DFT results

calcium and silicon co-doped GaN, hexagonal BN-like polymorph with planarity enforced, 4.17% and 4.17% of cation sites respectively, stress-free, one quasi-random Ga44Ca2Si2N48 cell by DFT-r2SCAN (remark: not checked against measurements) → lattice parameter a 3.325 Å, c lattice parameter 4.699 Å
zinc and zirconium co-doped GaN, hexagonal BN-like polymorph with planarity enforced, 4.17% and 4.17% of cation sites respectively, stress-free, one quasi-random Ga44Zn2Zr2N48 cell by DFT (LDA) (remark: not checked against measurements) → lattice parameter a 3.299 Å, c lattice parameter 4.675 Å
YCo2Si2 (I4/mmm) by DFT-r2SCAN → lattice parameter a 3.8525 Å, unit-cell parameter c 9.7246 Å [measured: a = 3.888, c = 9.734 Å (powder, X-ray diffraction)]
ZrO2:Ga (Pca2₁, 6.25% cation-site substitution, 1.56% of O sites vacant for charge balance), (001) film at -3% biaxial strain, one quasi-random Zr30Ga2O63 cell by DFT (LDA) (remark: not checked against measurements) → lattice parameter a 5.041 Å, b-axis lattice constant 4.857 Å, c lattice parameter 5.135 Å